Calculated properties

tetragonal InAlAs$_2$ (P4/mmm) | r2SCAN+rVV10 | calculated bandgap: 0.00 eV
cubic Rb$_2$ScAgBr$_6$ (Fm$\bar{3}$m), +4.5% biaxial strain in the (111) plane | optB88-vdW | m$_e$*: 0.54 m0
tetragonal ZnCl$_2$ (I$\bar{4}$2d) | DFT-PBE (remark: doubtful) | cell volume per atom: 28.6 A^3/atom [experimental value: ZnCl2 (P21/c): volume 25.10 Å³/atom (diffraction)]
cubic Ge$_3$Sb$_4$ (Fd$\bar{3}$m) | DFT-PBEsol | density of states within about 0.4 eV of the Fermi energy: 0.686 states/eV per atom
rhombohedral Sc$_2$In$_2$GaN$_5$ (R3m), +0.75% biaxial strain in the (0001) plane | DFT (LDA) | elastic strain energy: 1.644 meV per atom | average in-plane stress (tensile positive): 3.426 GPa
trigonal Ga$_2$AsSb (P3m1) | DFT-PBEsol | cell volume per atom: 25.6 A^3/atom
In2Al3P2As3 (R3m) | DFT-r2SCAN (remark: without LO-TO splitting) | top zone-centre optical mode: 434 cm^-1
MgCdZn2O4 (C2), C2 order | mBJ | calculated bandgap: 2.65 eV
tetragonal HfTiN$_2$ (P4/mmm) | DFT-PBEsol | elastic stiffness c13: 120.7 GPa | elastic stiffness c33: 630.0 GPa | elastic stiffness c44: 141.6 GPa | polycrystalline Poisson's ratio ν (Hill average): 0.239 | polycrystalline longitudinal sound velocity: 7.223 km/s | S-wave velocity of the polycrystalline material: 4.228 km/s
monoclinic GaAl$_3$As$_4$ (P2/m), -1% biaxial strain in the (100) plane | SevenNet-l3i5 (machine-learned potential) | elastic strain energy: 0.895 meV per atom | average in-plane stress (tensile positive): -0.757 GPa
AgAlSSe (R3m), -3% biaxial strain in the (0001) plane | r2SCAN+D3(BJ) | cell volume per atom: 22.4 A^3/atom
ScSbSe2Te (R3m) | PBE+D3(BJ) | cell volume per atom: 26.6 A^3/atom